Simulation summary

## VMoNi8 in P4/m, [100] axis strained uniaxially by +0.8%
HSE06 results
volume: 11 Å³/atom

## Pd3In2Sn3 in R-3m
r2SCAN results
volume: 21 Å³/atom

## Pb3MgS4 in P4/mmm, ε_biax = +2% in the (001) plane
MACE-MPA-0 (machine-learned potential) results
volume: 26 Å³/atom

## Zn2SbTi3O8 in R-3m
MACE-MPA-0 (machine-learned potential) results
volume: 12 Å³/atom

## Nb2MoTe6 in C2/m, ε_biax = -1% in the (100) plane
r2SCAN+D3(BJ) results
volume: 26 Å³/atom

## TiPd3 in Pmmn
MEAM (force field) results
volume: 15 Å³/atom
measured: TiPd3 (Pm-3m): volume = 13.94 Å³/atom (diffraction)

## Li2AgIn in F-43m
PBEsol results
volume: 17 Å³/atom
measured: volume = 17.74 Å³/atom (diffraction)

## ordered MgSe0.125Te0.875 in Fmm2
r2SCAN results
volume: 33 Å³/atom

## ordered Zn0.5Cd0.5Se in R3m
PBEsol results
volume: 25 Å³/atom

## Ca3Mg2Cu2As4 in P-3m1
PBEsol results
volume: 21 Å³/atom

## C16H12O2 in P2_1
SevenNet-l3i5+D3(BJ) (machine-learned potential) results
volume: 10 Å³/atom

## ordered Sr0.5Ca0.5MgCu2 in P4/mmm, [100] axis strained uniaxially by -1%
r2SCAN results
volume: 20 Å³/atom

## Sc2FeCo in P4/mmm
MACE-MPA-0 (machine-learned potential) results
volume: 15 Å³/atom

## CsHgCoH6 in P312, at 3 gigapascals
vdW-DF3-opt1 results
volume: 12 Å³/atom

## Rh3Cu2Ag2 in Amm2
PBEsol results
volume: 14 Å³/atom

## IrTeBr in C2/m
PET-OMat-S+D3(BJ) (machine-learned potential) results
volume: 24 Å³/atom

## Cu3Ga in Pm-3m
AM05 results
volume: 12 Å³/atom

## Mg4Au3Ga in R-3m
r2SCAN results
volume: 18 Å³/atom

## ε1-Cu3Ge, [010] axis strained uniaxially by +0.8%
r2SCAN results
volume: 12 Å³/atom

## pseudobrookite-type Sc2TiO5, ε_biax = +1.6% in the (001) plane
rigid-ion Morse (force field) results
volume: 13 Å³/atom

## PbSnS2 in Amm2, ε_biax = -1% in the (001) plane
LDA results
volume: 23 Å³/atom

## ZrFePb2O6 in Fm-3m
PBEsol results
remark: doubtful
volume: 12 Å³/atom

## Gd2NiZn3 in Pmm2, [010] axis strained uniaxially by -0.75%
PBEsol results
volume: 19 Å³/atom

## Fe3PtNi4 in C2/m, ε_biax = -3% in the (010) plane
PBEsol results
volume: 11 Å³/atom